Calculated properties

1. Sm2MnTiO6 [P21/c]: Meep, on r2SCAN+U with the gap of HSE06 wire-grid polarizer extinction ratio at 365 nm 2.7 dB, optical transmission through the wire-grid polarizer (WGP) at 365 nm 91 %
2. cubic YCu4In [F-43m, #216]: r2SCAN meta-GGA formation energy per atom -0.31 eV atom⁻¹
3. tetragonal Mg2HgCdS4(110) slab [I-42m, #121]: r2SCAN meta-GGA (remark: perhaps lowered by a distortion) surface energy γ 0.60 J/m²
4. hexagonal Ta5Ge3B [P63/mcm, #193]: r2SCAN+rVV10 atomic volume 15.0 Å³/atom
5. tetragonal AgAl2AsSe2(001) slab [I-4m2, #119]: r2SCAN+rVV10 surface energy γ 0.47 J/m²
6. rhombohedral LiMoN2 [R3m, #160]: r2SCAN meta-GGA (remark: the magnetic order is undecided) largest local moment 0.12 μ_B, saturation magnetization 0.09 T, Fermi-level spin polarization magnitude 32 %, FM stabilisation energy against the most favourable competing order 2 meV per magnetic atom
7. cubic NbFe3Ni12(111) slab [Im-3m, #229]: r2SCAN meta-GGA surface energy γ 2.27 J/m²
8. tetragonal ordered CdTe0.5Se0.5 [P-4m2, #115]: r2SCAN+rVV10 density 5.70 g/cc, formation energy ΔEcp relative to the most competing phases 14 meV/atom, cohesive energy (E_coh) 2.56 eV atom⁻¹
9. pyrite-type magnesium ditelluride: r2SCAN meta-GGA lattice thermal conductivity κa at 300 K from r2SCAN BTE calculations 4.01 W/mK, κL along b at 300 K (r2SCAN, phonon BTE) 4.01 W/mK, c-axis lattice thermal conductivity at 300 K from the Boltzmann transport equation with r2SCAN 4.01 W/mK, κ-weighted median phonon MFP (r2SCAN, BTE, 300 K) 30.2 nm, κL (avg., isotopically pure, 300 K, r2SCAN-BTE) 4.45 W/mK, four-phonon scattering fraction for heat-carrying modes at 300 K from the Boltzmann transport equation with r2SCAN 22.0 %
10. orthorhombic Au5ZnGa [Cmcm, #63]: r2SCAN meta-GGA magnetic moment 0.00 μB per atom
11. trigonal Co4Ta2O9 [P-3c1, #165]: r2SCAN+U+rVV10 (remark: without scattering by spins) a-axis lattice thermal conductivity κ_lat at 300 K (r2SCAN+U, phonon BTE) 5.79 W/mK, b-axis lattice thermal conductivity κl at T = 300 K from Boltzmann transport theory at the r²SCAN+U level 5.79 W/mK, r²SCAN+U Boltzmann transport lattice thermal conductivity κ_lat along [001] at 300 K 5.77 W/mK, average lattice thermal conductivity of the isotopically pure crystal at 300 K (BTE, r2SCAN+U) 5.81 W/mK, largest principal value of the r2SCAN+U BTE lattice thermal conductivity tensor at 300 K 5.79 W/mK
12. monoclinic Bi3ScSe6 [P21/m, #11]: HSE06 hybrid DFT computed band gap 1.17 eV
13. chalcopyrite CGSe: HSE06 hybrid DFT computed Eg (direct) 1.41 eV [measured: band gap = 1.7 eV (experimental value quoted from Samanta)]
14. cubic CaRhP(110) slab [P213, #198]: r2SCAN meta-GGA WF 2.60 eV
15. trigonal SrZrTeO6(11-22) slab [P312, #149]: r2SCAN meta-GGA surface energy γ 0.98 J/m²
16. orthorhombic DyAsTe [Pnma, #62]: vdW-DF-cx (remark: 4f moments left out) magnetic moment 0.00 μB per atom